Calculated properties

## InAlO3 in R-3c, same cell size and shape as YAlO3
HSE06 results
calculated band gap: 3.5 eV

## lonsdaleite silicon
GW (G0W0@PBE) results
calculated band gap: 1.0 eV
measured: band gap = 1.2 eV (4-layer polytype, optical transmission)

## Hf2ZrTiO8 in Cm, uniaxial [001] strain of +3%
PBEsol results
calculated band gap: 2.8 eV

## Mg5ZnO6 in P31m
r2SCAN results
calculated band gap: 3.7 eV

## cubic perovskite PTO
PBE+SOC results
calculated band gap: 1.6 eV

## GaS, sheet
HSE06 results
calculated band gap: 3.3 eV

## B2NAs in P-6m2
HSE06 results
calculated band gap: 0.0 eV

## SnPt2S2Te3Se, sheet
r2SCAN results
calculated band gap: 1.4 eV